Simulation summary

CaTiV(PO₄)₃ [No. 9] by hybrid DFT (HSE06) => largest magnitude of the magnetisation integrated over one V-centred atomic sphere 1.51 μB
Li₂MnHfS₄ [No. 10] by DFT (r2SCAN) => electron effective mass m_e* along the b direction 0.25 m_e, conduction-band effective mass along the [101] axis 0.66 m_e, conduction-band effective mass along the [101̄] axis 11 m_e
Fe₃Co₄Al [No. 123] by DFT (r2SCAN) => main component V_zz of the EFG tensor at Co 0.11 ×10²¹ V/m², asymmetry parameter of the electric field gradient at Co 0.35, size of the Co NMR quadrupolar coupling C_Q 1.13 MHz, Co NQR frequency ν_NQR (highest line) 0.239 MHz, main component V_zz of the EFG tensor at Al 0.06 ×10²¹ V/m², asymmetry parameter of the electric field gradient at Al 0.00
Ba₄Ag [No. 87] by DFT (r2SCAN) => net magnetic moment μ 0.00 Bohr magnetons per atom
ZnTiW(PO₄)₃ [No. 161] by r2SCAN+U shifted to the HSE06 gap => long-wavelength index of refraction 2.22, optical permittivity ε_opt 4.91, refractive index at 589 nm 1.80, zero-frequency electronic birefringence Δn(0) 0.485, birefringence at 589 nm 0.216, photon energy at which the direct absorption coefficient reaches 1 μm⁻¹ 0.58 eV
K₂PuHfTe₄ [No. 10] by r2SCAN+rVV10 => Te 5s electron count per atom (filled states) 1.7, barycentre of the filled part of the Te 5s band referenced to the Fermi energy -11.63 eV, Te 5p electron count per atom (filled states) 4.7, barycentre of the filled part of the Te 5p band referenced to the Fermi energy -3.23 eV
Gd₃GaO₆ [No. 36] by DFT (r2SCAN) => Gd 5d electron count per atom (filled states) 1.2, DOS-weighted average of E − E_VBM over occupied Gd 5d states -2.30 eV, Gd 4f electron count per atom (filled states) 7.1, DOS-weighted average of E − E_VBM over occupied Gd 4f states -2.08 eV, Ga 4s electron count per atom (filled states) 0.5, DOS-weighted average of E − E_VBM over occupied Ga 4s states -5.18 eV
ErCuW2O8 [P2/c] by hybrid DFT (HSE06) (remark: 4f levels left out) => calculated E_g 2.06 eV
MoRuP2 [P63/mmc] by DFT (r2SCAN) => mean net atomic charge of Mo from Bader analysis 0.86 e, mean net atomic charge of Ru from Bader analysis 0.17 e, mean net atomic charge of P from Bader analysis -0.52 e
La₁₂ZnAl₃ [No. 123] by DFT (r2SCAN) => mean net atomic charge of La from Bader analysis 0.51 e, mean net atomic charge of Zn from Bader analysis -1.36 e, mean net atomic charge of Al from Bader analysis -1.58 e
Y₂Fe₁₇N₃ [No. 194] by DFT (r2SCAN) => magnetic moment at the N site 0.03 μB
K4NpPu3O12 [C2/m] by DFT (r2SCAN) => saturation magnetic polarisation J_s 0.34 T
LiCaNpO5 [C2/c] by r2SCAN shifted to the HSE06 gap => photon energy at which the direct absorption coefficient reaches 1 μm⁻¹ 3.30 eV, calculated absorption onset energy minus bandgap 0.34 eV, photon energy at which the direct absorption coefficient reaches 10 μm⁻¹ 4.06 eV, direct absorption coefficient at 589 nm 0.00 per μm, ideal solar conversion efficiency of a 0.5 micron thick PV cell without phonon-assisted absorption 2.1 %
La₂Ag₄Zn₃Ga [No. 115] by DFT (r2SCAN) => volume-normalized absorption cross section of a small nanosphere in water (400–700 nm) 30 μm²/μm³, volume-normalized absorption cross section of a small nanosphere in water (700–1350 nm) 3.8 μm²/μm³
Hf4Nb2Sn3C3 [C2/c] by DFT (r2SCAN) => DOS(E_F) (with SOC) 0.37 per eV per atom
KPaVO5 [C2/c] by DFT (r2SCAN) => K 3p electron count per atom (filled states) 5.9, DOS-weighted average of E − E_VBM over occupied K 3p states -13.96 eV, Pa 6d electron count per atom (filled states) 1.6, DOS-weighted average of E − E_VBM over occupied Pa 6d states -5.73 eV, Pa 5f electron count per atom (filled states) 1.5, DOS-weighted average of E − E_VBM over occupied Pa 5f states -4.48 eV
La₂Ni₄GaGe₃ [No. 115] by DFT (r2SCAN) => DOS(E_F) 0.70 per eV per atom
LiRuSn4 [I4/mcm] by DFT (r2SCAN) => mean net atomic charge of Li from Bader analysis 0.86 e, mean net atomic charge of Ru from Bader analysis -0.94 e, mean net atomic charge of Sn from Bader analysis 0.02 e
Sr2Au4Zn3Ga [P-4m2] by DFT (r2SCAN) => ε_2 at 3 eV excluding the intraband (Drude) term 5.4, ε_2 at 5 eV excluding the intraband (Drude) term 4.8
Na3InS3 [C2/c] by r2SCAN+rVV10 => mean atomic volume 24.6 Å³ per atom [experimental value: volume 25.03 Å³/atom (diffraction)]
Ba2RhZnN [P21/m] by r2SCAN+rVV10 => ε_2 at 3 eV excluding the intraband (Drude) term 8.5, ε_2 at 5 eV excluding the intraband (Drude) term 3.9
Ag₂SnTe₂ [No. 15] by r2SCAN + SOC => spin splitting of the valence band 0.00 meV, valence-band linear Rashba/Dresselhaus spin-splitting coefficient 0.00 eV Å, spin-orbit-induced spin splitting in the conduction band 0.00 meV, k-linear conduction-band spin-splitting coefficient 0.00 eV Å
Tl2Te2O5 [P21/c] by r2SCAN+rVV10 => hole effective mass at 8 degrees from the direction perpendicular to the bc plane 1.3 m_e, m_h at 8° to [001] 2.0 m_e, m_h* (∥ b) 5.0 m_e
Hf3ZrFe4 [P4/mmm] by DFT (r2SCAN) => calculated E_gap with SO coupling 0.00 eV